First-principles data

Experiment gives O3SnSr (Pnma) a volume of 13.07 Å³/atom (diffraction). Within GGA-PBEsol, tetragonal O₃SnSr is found to have an atomic volume of 13.2 Å³/atom.